DFT results

BiThTe (I4/mmm) by DFT-PBE => magnetic moment 0.00 μB/atom
Tb2Au3Tl11 (P4/mmm) by DFT-r2SCAN => volume 27.3 Å³/atom
ScB2N3 (Cmc21) by DFT-r2SCAN => magnetic moment 0.00 μB/atom
SmCuTeSe (P21/c) by DFT-PBE => volume 24.0 Å³/atom
Ag2MoO4 (Fd-3m) by DFT-r2SCAN => magnetic moment 0.00 μB/atom
KCu3Te2 (C2/m) by an optimally tuned hybrid (PBE-based) => tuned share of exact exchange at short range 28.9 %, spread of the Wannier function that it's tuned on 3.09 Å²
Sr2BeH6 (Fm-3m) by r2SCANh => theoretical band gap 2.92 eV
silver permanganate (Cmcm) by DFT-r2SCAN => electronic permittivity by r2SCAN 9.58
CsNaSnSe3 (Cmcm), gap: HSE06, wavelength: 589, thickness: 500 by r2SCAN+rVV10 with independent particles and HSE06's gap, where absorption reaches 1 per μm (remark: by direct transitions alone, 0.21 eV above the indirect gap) => photon energy at which absorption reaches 1 per μm 1.61 eV
Zr2NiSb4 (P-4m2) by DFT-PBE => formation energy -0.50 eV/atom
La2SnTe3 (P21/m) by HSEsol => formation energy -1.51 eV/atom
YNi4Mn3O12 (Im-3) by DFT-r2SCAN (remark: the magnetic order is undecided) => largest atomic moment 3.27 μB, magnetisation 0.49 T, size of the spin polarisation at Fermi level 100 %, lead of parallel spins over the best other order -1 meV per magnetic atom
CrNbF6 (P-1) by r2SCAN+U => theoretical band gap 0.95 eV
Mg2MnH7 (Imm2) by DFT-HSE06 => theoretical band gap 3.58 eV
BaAg2SnSe4 (I222) by DFT-PBEsol => volume 27.2 Å³/atom [measured: volume 27.81 Å³/atom (298 K, diffraction)]
γ-MnO(OH) (P21/c), transition: Néel by DFT-r2SCAN => energy of disordered spins above the order 12 meV per spin, share of their size that disordered spins keep 100 %, change of pressure as the spins disorder 0.3 GPa